Computed values

crystal & space group & case & theory & remark & result & lab value \\
\hline
NaGaCr2O8 & C2/m & +1.2% equibiaxial strain in (100) & PBEsol & doubtful & hole effective mass mh* harmonically averaged over directions 2.145 m_0 & - \\
C5FeO5 & C2/c & - & HSE06+D3 & doubtful & hole effective mass mh* harmonically averaged over directions 6.817 m_0 & - \\
ordered Li4Sn0.5Ge0.5O4 & Amm2 & - & GW (G0W0 from r2SCAN) & - & computed band gap 6.07 eV & - \\
Ru3ZnSi2 & P4/mmm & - & r²SCAN & - & volume 12.7 Å³ per atom & - \\
ScRu2 & Fd-3m & - & PBEsol & - & bulk modulus K 208 GPa & - \\
AgZnGa2 & Cmcm & - & HISS & - & volume 17.9 Å³ per atom & - \\
MgMn2PbO6 & R3 & - & PBEsol & - & volume 10.5 Å³ per atom & - \\
NaMg2AlSeS3 & Cm & +2% equibiaxial strain in (010) & HSE06 & - & longest center-to-vertex distance in the Se coordination polyhedron 2.826 Å; εzz (z normal to the (010) plane) -2.067 % & - \\
ordered CuS0.8Te0.2 & I-4 & - & MACE-MPA-0 (machine-learned potential) & - & formation energy from the elements -0.17 eV per atom & - \\
C10H6Cl2N2S2 & P-1 & at 2 GPa & rVV10 & - & hole effective mass mh* harmonically averaged over directions 4.244 m_0 & - \\
Sc3Ni & Cmcm & -1.5% equibiaxial strain in (001) & BLYP & - & computed band gap 0.00 eV & - \\
K2NiF4-type Sr2CrO4 & - & uud state & BLYP & - & computed band gap 0.00 eV & Sr2CrO4 (I4/mmm): band gap = 0.3 eV (film, in-plane optical conductivity) \\
Mg2NiLi & Fm-3m & - & HSE06 & - & elastic constant C44 39.08 GPa; ν (Hill average) 0.275; isotropic aggregate VP 5.602 km/s; polycrystalline transverse sound velocity 3.121 km/s; θD^el 412.3 K & - \\
Ba2Pb2Sb2O & I4/mmm & - & SevenNet-l3i5 (machine-learned potential) & - & volume 31.8 Å³ per atom & - \\
InGaAlSe3 & Cm & - & r2SCAN+D3(BJ) & - & computed lowest direct bandgap 1.835 eV & - \\
zircon-type BiVO4 & - & uniaxial [001] strain of +2.25% & HSE06 & - & computed band gap 3.81 eV & - \\
HfV2SSe5 & P3m1 & same cell size and shape as HfZr2SSe5 & HSE12 & - & largest local magnetic moment (spin contribution) 1.952 μB & - \\
CaO2 & Pna2_1 & - & HSE06 & - & lattice parameter a 7.098 Å; cell length b 3.600 Å; c 5.899 Å; theoretical density 3.176 g/cm³; average distance from each atom to its closest neighbor 1.776 Å & a = 7.103, b = 3.594, c = 5.926 Å (synchrotron powder X-ray diffraction, on the paper's own axes); CaO2 (I4/mmm): density = 3.23 g/cm³ \\
SbGaO2Se & P4mm & - & HSE06 & - & volume 16.4 Å³ per atom & - \\
Si & I4/mmm & - & PBEsol & doubtful & mean Fermi velocity ⟨vF⟩ 17.36 10⁵ m/s & - \\
SnH3BrClF & Pnma & - & HISS & - & conduction-band effective mass 1.92 m_0 & - \\
Ta7Ni & Im-3m & +0.75% equibiaxial strain in (110) & r2SCAN+rVV10+SOC & - & density of states within about 0.2 eV of the Fermi energy 1.025 states/eV per atom & - \\
Ti2Se3 & R-3m & uniaxial [11-20] strain of +2% & HISS & - & density of states within about 0.2 eV of the Fermi energy 0.401 states/eV per atom & - \\
AuSbS2 & Pnma & at 3 GPa & HSE06 & - & computed lowest direct bandgap 1.540 eV; median optical transition energy 4.242 eV & - \\